{"formula": "fcc aluminum", "xc": "PET-MAD-S 1.6 (machine-learned potential)", "V/N [Å³ per atom]": 15.9, "measured": "volume = 16.60 Å³/atom (diffraction)"}
{"formula": "Ba3SrN2Br2", "sg": "Pm", "xc": "PET-OMAD-S (machine-learned potential)", "V/N [Å³ per atom]": 27.3}
{"formula": "tetragonal BAlP2", "sg": "P-4m2", "xc": "optB88-vdW", "V/N [Å³ per atom]": 16.1}
{"formula": "cubic Si3NbN4", "sg": "Pm-3m", "xc": "PET-OMat-S (machine-learned potential)", "V/N [Å³ per atom]": 10.2}
{"formula": "cubic intermetallic VW", "sg": "Pm-3m", "xc": "LDA", "V/N [Å³ per atom]": 13.8}
{"formula": "delafossite CuGaO2", "sg": "R-3m", "case": "+1.2% biaxial strain in the (0001) plane", "xc": "PET-OMat-S (machine-learned potential)", "V/N [Å³ per atom]": 11.6, "measured": "unstrained CuGaO2 (R-3m): volume = 11.32 Å³/atom (diffraction)"}
{"formula": "zinc-blende BeSe", "sg": "F-43m", "case": "at 4 GPa", "xc": "PBEsol", "V/N [Å³ per atom]": 16.1}
{"formula": "rhombohedral InBNP", "sg": "R3m", "xc": "PET-OMAD-S (machine-learned potential)", "V/N [Å³ per atom]": 13.7}
{"formula": "2H-silicon carbide", "sg": "P63mc", "case": "starting from the wurtzite structure", "xc": "PET-MAD-S 1.6+D3(BJ) (machine-learned potential)", "V/N [Å³ per atom]": 10.3, "measured": "volume = 10.34 Å³/atom (diffraction)"}
{"formula": "vacancy-ordered double perovskite cesium platinum iodide", "xc": "r²SCAN", "V/N [Å³ per atom]": 43.0, "measured": "volume = 40.73 Å³/atom (diffraction)"}
{"formula": "tetragonal lithium aluminum germanide LiAlGe", "sg": "P4/nmm", "xc": "r²SCAN", "V/N [Å³ per atom]": 18.2, "measured": "LiAlGe (F-43m): volume = 17.81 Å³/atom (293 K, diffraction)"}
{"formula": "hexagonal intermetallic AlCu3", "sg": "P-6m2", "xc": "PET-OMat-S (machine-learned potential)", "V/N [Å³ per atom]": 12.7}